Computed values

r2SCAN meta-GGA predicts that CuSc2NpO8 [C2/m, #12] (remark: Its Cu is formally divalent, but has no moment here. Opposed spins weren't tried, and may lie lower and have a far wider gap, so this state and its values may be false) has an electron effective mass of 1.00 mₑ.
r2SCAN meta-GGA predicts that NiGaSn [F-43m, #216] has a shortest Ni–Ga distance of 2.56 Å and a shortest Ni–Sn distance of 2.56 Å.
r2SCAN meta-GGA gives Sr3Pd4In4 [Immm, #71] an indium electric field gradient (V_zz) of -7.10 ×10²¹ V/m², an In-site field-gradient asymmetry parameter of 0.44, a magnitude of C_Q(In) of 133 MHz and a position of the highest-frequency peak in the indium NQR spectrum of 21.7 MHz.
r2SCAN meta-GGA gives Sc6AsP2S3 [C2/m, #12] an average atomic basin volume of scandium from Bader analysis of 10.7 Å^3, an average atomic basin volume of arsenic from Bader analysis of 28.2 Å^3, an average atomic basin volume of phosphorus from Bader analysis of 26.8 Å^3 and an average atomic basin volume of sulfur from Bader analysis of 25.7 Å^3.
r2SCAN meta-GGA predicts that Sr6ZnIn5 [Cmmm, #65] has a modulus of rigidity of 19.1 GPa, a tensile modulus of 47.4 GPa, a Poisson ratio (ν) of 0.24, a ρ of 4.91 g/cc, an inverse volume compressibility of 30.4 GPa and a universal anisotropy factor A_U of 1.9.
r²SCAN+rVV10 predicts that Na2Pb2InBr7 [Imm2] has an a-axis electron effective mass of 0.12 mₑ and a conduction-band effective mass along c of 0.80 mₑ.
r²SCAN+rVV10 gives C10H20O2 [P21] an a-axis hole mass m_h,a of 2.0 mₑ and a m_h* (∥ b) of 42 mₑ.
r²SCAN+rVV10 predicts that C12H8Cl3NO2S [P-1] has a magnitude of C_Q(S) of 8.51 MHz and a position of the highest-frequency peak in the sulfur NQR spectrum of 4.29 MHz.
r2SCAN meta-GGA gives HfCoNiPt [Pmmm, #47] an average atomic basin volume of hafnium from Bader analysis of 11.7 Å^3, an average atomic basin volume of cobalt from Bader analysis of 12.2 Å^3, an average atomic basin volume of nickel from Bader analysis of 12.3 Å^3 and an average atomic basin volume of platinum from Bader analysis of 19.1 Å^3.
r2SCAN meta-GGA gives Rb3ScNp2O9 [P-3m1, #164] an average volume per atom of 15.0 Å^3/atom.
r2SCAN meta-GGA gives Y2Ag2Al3 [C2/m, #12] an average volume per atom of 20.5 Å^3/atom.
r2SCAN meta-GGA gives Sr2Au4Ge3Bi [P-4m2, #115] an unscreened Drude ħω_p of 4.33 eV, a minimum principal-axis bare plasma energy ħω_p,min of 4.01 eV, an energy of the lowest-lying plasmon of 12.18 eV, a plasmonic quality factor −ε_1/ε_2 at 633 nm of 0.12, a solar absorptance of an opaque sample of 39 % and a visible transmittance T_vis at a film thickness of 10 nm of 32 %.
r²SCAN+U predicts that ZrVO4 [Cmmm, #65] has a maximum sphere-projected spin moment of 0.83 μB.
r2SCAN meta-GGA gives Ca4Ag3 [R-3m] (remark: metallic, and in good metals electrons carry most of the heat) a ratio of bulk to shear moduli (K/G) of 3.13, a compressional wave velocity of 3.31 km s⁻¹, a speed of sound (transverse waves) of 1.57 km s⁻¹, an average elastic wave velocity v_m of 1.76 km s⁻¹, a Debye temperature T_D of 172 K and a κ_min of 0.39 W/mK.
r2SCAN meta-GGA gives Ba2InZrO6 [P4/mmm, #123] a magnetic moment per atom of 0.10 Bohr magnetons per atom.
r2SCAN meta-GGA predicts that Sc6Au2CO [Fm-3m, #225] has an optical dielectric constant (real part, 633 nm) of 8.4 and an imaginary permittivity ε″ at 633 nm of 17.
HSE06 hybrid DFT gives Sr2MnPd3Sb4 [P-4m2, #115] a calculated E_g of 0.00 eV.
HSE06 hybrid DFT predicts that KCaP3O9 [P-6c2, #188] has a calculated smallest direct band-gap energy E_g,dir of 7.20 eV and a calculated E_g (with SOC) of 7.04 eV.
r2SCAN meta-GGA gives MgMnSe2 [P4/mmm, #123] a magnetic moment per atom of 0.00 Bohr magnetons per atom.
r2SCAN meta-GGA gives Fe5Sb2 [Ibam, #72] a total spin magnetization with SOC of 13.14 μB per formula unit.
r2SCAN meta-GGA gives AgPS2 [C2/c, #15] a phosphorus electric field gradient (V_zz) of -11.0 ×10²¹ V/m² and a P-site field-gradient asymmetry parameter of 0.25.
r²SCAN+U predicts that Sr2MnScO6 [Fm-3m] has a Sr 4d projected DOS at the Fermi level (states/eV per Sr atom) of 0.032, a Mn 3d projected DOS at the Fermi level (states/eV per Mn atom) of 0.005, a Sc 3d projected DOS at the Fermi level (states/eV per Sc atom) of 0.009 and an O 2p projected DOS at the Fermi level (states/eV per O atom) of 0.41.
r2SCAN meta-GGA predicts that NaSn2 [C2/m] has an E_above_hull of 12 meV/atom, an atomization energy per atom of 2.72 eV/atom, a ρ of 4.88 g/cc and a heat of formation with spin-orbit effects included of -0.187 eV/atom. As measured, NaSn2 (C2/m) has a formation enthalpy of -0.2168 eV/atom (298 K, acid solution calorimetry).
r2SCAN meta-GGA predicts that recoil-free γ-ray resonance absorption by gadolinium-155 in Gd4NS3Cl3 [P63mc, #186] has an average isomer shift relative to the SmPd3 source of 0.56 mm/s.